Computed values

| Compound | Space group | Case | measured | Method | Remark | Highest zone-center phonon [cm-1] |
|---|---|---|---|---|---|---|
| tetragonal CuGa₂AsS₂ | I-4m2 | - | - | DFT (PBEsol) | without LO-TO splitting | 344 |
| ScAuZnAl | F-43m | - | - | HSE06 hybrid DFT | without LO-TO splitting | 239 |
| cubic AuCu | Pm-3m | - | - | r2SCAN meta-GGA | without LO-TO splitting | 177 |
| tetragonal MgFeNi₂C | P4/mmm | uniaxial [100] strain of -1% | - | MACE-MPA-0 (machine-learned potential) | without LO-TO splitting | 534 |
| B2 TiCo | Pm-3m | - | - | r2SCAN meta-GGA | without LO-TO splitting | 243 |
| monoclinic CaV₂O₆ (calcium metavanadate) | C2/m | - | highest zone-centre phonon = 958 cm⁻¹ (powder, Raman spectroscopy) | DFT (PBEsol) | without LO-TO splitting | 996 |
| tetragonal CaIr₂As₂ | I4/mmm | - | - | DFT (PBEsol) | without LO-TO splitting | 270 |
| Pb3Zn2Se2Te3 | R3m | on the lattice of Hg3Zn2Se2Te3 | - | PET-OMat-S (machine-learned potential) | without LO-TO splitting | 223 |
| hexagonal AuZn₅ | P-62m | - | - | r2SCAN meta-GGA | without LO-TO splitting | 205 |
| tetragonal LaNbO₄ (lanthanum niobate) | I4₁/a | - | LaNbO4 (monoclinic fergusonite, C2/c): highest zone-centre phonon = 803.4 cm⁻¹ (powder, 300 K, Raman spectroscopy) | DFT (PBEsol) | without LO-TO splitting | 792 |
| hexagonal Ti₆AgGa | P-6m2 | - | - | PET-OMat-S (machine-learned potential) | without LO-TO splitting | 255 |
| trigonal CsRb₂Br₃ | P-3m1 | - | - | DFT-LDA | without LO-TO splitting | 116 |
| orthorhombic AuC₂N₃ | Cmcm | - | - | r²SCAN+D3(BJ) | without LO-TO splitting | 2436 |
| trigonal KSnAs | P3m1 | - | - | DFT (PBEsol) | without LO-TO splitting | 212 |
| cubic Rb₄ClBr₃ | Pm-3m | - | - | HSE06 hybrid DFT | without LO-TO splitting | 91 |
| SnGeO4 | Pnc2 | - | - | r2SCAN meta-GGA | without LO-TO splitting | 779 |
| tetragonal Li₂AlBS₄ | I-4 | - | - | r2SCAN meta-GGA | without LO-TO splitting | 621 |
| rhombohedral GeSi₆C | R3m | at 10 GPa | - | r2SCAN meta-GGA | without LO-TO splitting | 795 |
| hexagonal NaBeAs | P-6m2 | - | - | MACE-MPA-0 (machine-learned potential) | without LO-TO splitting | 515 |
| orthorhombic In₂TaAsO₈ | Cmmm | - | - | r²SCAN+D3(BJ) | without LO-TO splitting | 839 |
| Sc2ZrGaC | P4/mmm | on the lattice of Sc2TiGaC | - | DFT (PBEsol) | without LO-TO splitting | 798 |
| WNi3In2 | P4/mmm | - | - | r2SCAN meta-GGA | without LO-TO splitting | 215 |
| Ta2Nb4C3 | P-3m1 | - | - | PET-OMAD-S (machine-learned potential) | without LO-TO splitting | 643 |
| trigonal InAl₃B₂P₆ | P3m1 | - | - | PET-OMat-S (machine-learned potential) | without LO-TO splitting | 701 |
| tetragonal Bi₂OS₂ | P4/nmm | +2% biaxial strain parallel to (001) | - | rVV10 | without LO-TO splitting | 431 |
| Sc2Ru2Al | Immm | +0.8% biaxial strain in the (001) plane | - | r2SCAN meta-GGA | without LO-TO splitting | 354 |
| cubic Zr₆PtAg | Pm-3 | - | - | EAM (force field) | without LO-TO splitting | 290 |
| In4AlP4Bi | Imm2 | - | - | DFT (PBEsol) | without LO-TO splitting | 381 |
| rhombohedral BaMgTl₂Cl₆ | R-3 | - | - | DFT (PBEsol) | without LO-TO splitting | 260 |
| rhombohedral RbClF₂ | R-3m | - | - | SevenNet-l3i5 (machine-learned potential) | doubtful: it relaxed to a cell whose proportions differ from the given one's by over 8%; without LO-TO splitting | 452 |
| orthorhombic Al₄NAs₃ | Pmm2 | cell parameters taken from Ga₄NAs₃ | - | DFT (PBEsol) | without LO-TO splitting | 607 |
| Hf2In2N | R-3m | at 8 GPa | - | r2SCAN meta-GGA | without LO-TO splitting | 564 |